Calculated properties

compound, symmetry, system, functional, remark, cell volume per atom [A^3/atom], experimental value
2H-TaS2, "P6_3/mmc, no. 194", (0001) plane strained biaxially by -0.5%, optB88-vdW, -, 19.4, unstrained TaS2 (P63/mmc): volume 19.18 Å³/atom (diffraction)
Fe2Sn, "P6_3/mmc, no. 194", -, PBEsol, -, 14.0, volume 13.45 Å³/atom (diffraction)
MgTiAg4, "Cmmm, no. 65", -1.5% strain applied along the [100] axis, EAM (force field), doubtful: it relaxed to a cell whose proportions differ from the given one's by over 8%, 18.3, -
BaZnO2, "P3_121, no. 152", (10-10) plane strained biaxially by -0.8%, rigid-ion Morse (force field), -, 16.9, unstrained BaZnO2 (P3121): volume 17.00 Å³/atom (diffraction)
V2CoNi2Si4, "P3m1, no. 156", -, PET-OMat-S (machine-learned potential), -, 13.5, -
Ti3Co2NiSi3, Cm, -0.75% biaxial strain in the (001) plane, r²SCAN, -, 14.2, -
ordered CoGa0.75Al0.25, "R-3m, no. 166", -, HSE06, -, 11.3, -
C5N4, R3c, -, r²SCAN+D4, -, 13.9, -
BiOF, R-3m, -, PBEsol, -, 15.3, BiOF (P4/nmm): volume 14.66 Å³/atom (diffraction)
MgC2, "P4_2/mnm, no. 136", (110) plane strained biaxially by -0.75%, PBEsol, -, 12.4, -
VSn2PtS8, "P-3m1, no. 164", -, r²SCAN+rVV10, -, 20.8, -
Ti5Pb3, "P6_3/mcm, no. 193", -, PET-OMat-S (machine-learned potential), -, 20.3, -
Co4Al3Ge, Pmmm, -, WC, -, 11.4, -
Ga2Te3, "P6_1, no. 169", -, HSE06, -, 32.2, -
Ga2Se3, "P6_1, no. 169", -, PET-OMat-S (machine-learned potential), -, 26.4, Ga2Se3 (Cc): volume 24.56 Å³/atom (diffraction)
Bi4P3Se, Pm, -, r²SCAN, -, 26.7, -
C2HCl5, Pnma, at 0.5 GPa, MACE-MPA-0+D3(BJ) (machine-learned potential), -, 20.3, -
HgSbP, R3m, -, LDA, -, 23.7, -
SrSc2HfO6, "P4/mmm, no. 123", -, r²SCAN, -, 12.5, -
TiV2W, "Immm, no. 71", -, MACE-MPA-0 (machine-learned potential), -, 14.9, -
Sn7Si4C3, R3m, -, PBEsol, -, 21.3, -
PdNi2B, "Cmcm, no. 63", -, MACE-MPA-0 (machine-learned potential), -, 10.6, -
Mn4FeCoAl6, Amm2, -, PBEsol, -, 12.1, -
RbBe4P3, "R-3m, no. 166", -, r²SCAN, -, 16.2, -
Ti4Ni4GeSi3, "Pm, no. 6", -, PET-OMat-S (machine-learned potential), -, 13.4, -
In2Ga2Te3Se3, "Cm, no. 8", -, r²SCAN+D3(BJ), -, 28.8, -
Ir2Ni, "Cmmm, no. 65", -, PBEsol, -, 13.0, -
Cs2MnF4, "I4/mmm, no. 139", -, r²SCAN, -, 19.7, -
wurtzite HgTe, -, -, Stillinger-Weber (force field), -, 33.7, HgTe (F-43m): volume 33.70 Å³/atom (diffraction)
BiSe2, "C2/m, no. 12", (001) plane strained biaxially by +0.75%, rev-vdW-DF2, -, 28.0, -
AgOF, C2/m, -, PBEsol, -, 14.2, -
Ba2PdS, P4/mmm, -, PET-OMat-S (machine-learned potential), -, 34.3, -